| Compound | Space group | Case | Functional | Mean atomic volume [Å³ per atom] | experiment |
|---|---|---|---|---|---|
| orthorhombic Au₅Ag₃ | #38 | - | r2SCAN+rVV10+SOC | 17.0 | - |
| tetragonal Ta₂ZnO₆ | #136 | under uniaxial strain of -1.5% in the [001] direction | DFT-PBEsol | 11.4 | unstrained Ta2ZnO6 (Pbcn): volume = 11.32 Å³/atom (diffraction) |
| rhombohedral PtAlS₂ | #166 | - | PET-OMAD-S (machine-learned potential) | 17.5 | - |
| orthorhombic MnSr₂O₃ | #71 | - | PET-OMat-S (machine-learned potential) | 15.1 | - |
| trigonal GaLiSe₂ | #156 | - | PET-OMat-S (machine-learned potential) | 24.2 | GaLiSe2 (Pna21): volume = 22.98 Å³/atom (diffraction) |
| calcite CaCO₃ | #167 | (10-10) plane strained biaxially by +1.5% | DFT (LDA) | 11.8 | unstrained CaCO3 (R-3c): volume = 12.25 Å³/atom (297 K, diffraction) |
| K2SnBr4 | C2/m | - | DFT (LDA) | 31.6 | - |
| tetragonal ScBa₂O₃F | #129 | under uniaxial strain of -0.8% in the [001] direction | DFT-PBEsol | 16.3 | - |